DFT results

Ni4CoO5 (I4/m), transition: Néel by r2SCAN+U fit to orders, mean field -> mean-field Néel temperature by the fit to orders 462 K
NiB2S2 (P-6m2), spin-paired calculation by DFT-PBE -> volume 12.0 Å³/atom
chalcopyrite cadmium germanium arsenide by DFT-r2SCAN -> volume 25.3 Å³/atom
LiBiTe2 (P63mc) by r2SCAN+rVV10 -> formation energy -0.60 eV/atom
Ta2O3I4 (I41) by DFT-r2SCAN -> theoretical band gap 1.55 eV
AgCuBr2 (P4/nmm) by r2SCAN+rVV10 -> formation energy -0.32 eV/atom
LiCo3N (Pm-3m) by DFT-r2SCAN -> formation energy -0.03 eV/atom
La2Fe5Co9Zn3 (R3m) by DFT-r2SCAN -> density 8.00 g/cm³, energy above competing phases 174 meV/atom, cohesive energy 4.16 eV/atom, states at Fermi level 0.63 per eV per atom
Li2AlCrO4 (R-3m) by r2SCAN+U -> largest atomic moment 2.38 μB, magnetisation 0.00 T, lead of parallel spins over the best other order -81 meV per magnetic atom
WOCl4 (I4) by r2SCAN+rVV10 -> density 4.09 g/cm³, energy above competing phases -37 meV/atom, cohesive energy 4.19 eV/atom; vs lab value: density 3.971 g/cm³ (tetragonal, X-ray density)
MnB (Cmcm) by DFT-r2SCAN -> volume 8.3 Å³/atom; vs lab value: MnB (Pnma): volume 8.59 Å³/atom (300 K, diffraction)
ordered CuI0.75Br0.25 (P-43m) by DFT-HSE06 -> theoretical least direct gap 2.50 eV
Sc4Ti4V3Ir5 (P-43m) by DFT-PBE -> formation energy -0.57 eV/atom
Ni7O8 (P4/mmm) by r2SCAN+U -> volume 9.5 Å³/atom
FeVOF5 (P21) by DFT-PBE -> formation energy -2.46 eV/atom
CsFe2Se3 (Cmcm) by DFT-HSE06 -> theoretical least direct gap 2.25 eV